First-principles data

## Sc3Zn2Sn (P4/mmm)
DFT (LDA) results
average DOS within approximately ±0.2 eV of the Fermi level: 0.713 states/eV per atom

## Sr2SiO4 (P21/m)
DFT-PBEsol results
⟨ε∞⟩: 3.167
directionally averaged long-wavelength refractive index: 1.780
measured: Sr2SiO4 (P21/c): refractive index = 1.756 (at 589 nm, greatest principal value, immersion)

## SnIn4Te7 (P-3m1)
DFT (LDA) results
atomic volume: 29.7 Å³/atom

## ordered Ta0.5Nb0.5Co3 (Fm-3m)
hybrid DFT (HSE06) results
bulk modulus B: 275 GPa

## Ag2CdSiSe4 (I-42m), [001] axis strained by +1%, remaining dimensions unchanged
hybrid DFT (HSE06) results
remark: without LO-TO splitting
highest Γ-point phonon frequency: 415 1/cm

## AuPd2In (I4/mmm)
r2SCAN+D3(BJ)-ATM results
remark: doubtful
avg. Fermi velocity vF: 10.35 10⁵ m/s

## monoclinic H2CdO2, +1% biaxial strain parallel to (001)
BEEF-vdW results
strain energy: 0.176 meV atom⁻¹
mean in-plane stress (negative in compression): 0.511 GPa

## MnCo2Ge (Fm-3m), at 10 GPa
HISS results
net spin moment: 1.42 μ_B/atom
measured: MnCo2Ge (L2_1, Fm-3m) at ambient pressure: saturation moment per atom = 1.21 μB

## SrAgLiSi2 (I-4m2)
SevenNet-l3i5 (machine-learned potential) results
lowest zone-center optical phonon frequency (negative if imaginary): 80.12 1/cm

## HfSn2Se6 (R-3)
HSE06+D3(BJ) results
computed E_gap: 0.68 eV

## Ti2Nb3CN4 (P-6m2)
DFT (r2SCAN) results
ΔHf: -1.19 eV/atom

## TaPt2 (Immm)
DFT (r2SCAN) results
lowest zone-center optical phonon frequency (negative if imaginary): 107.5 1/cm

## ZnSbTe (Pmn21)
PET-OMat-S (machine-learned potential) results
bulk modulus B: 41 GPa

## BeHgZnS3 (P3m1)
DFT (r2SCAN) results
computed E_gap: 1.32 eV

## PdNi2Ge4 (R-3m), +3% biaxial strain parallel to (0001)
DFT (r2SCAN) results
atomic volume: 15.8 Å³/atom

## ordered CaGe0.5Si0.5 (Amm2)
HISS results
computed E_gap: 0.00 eV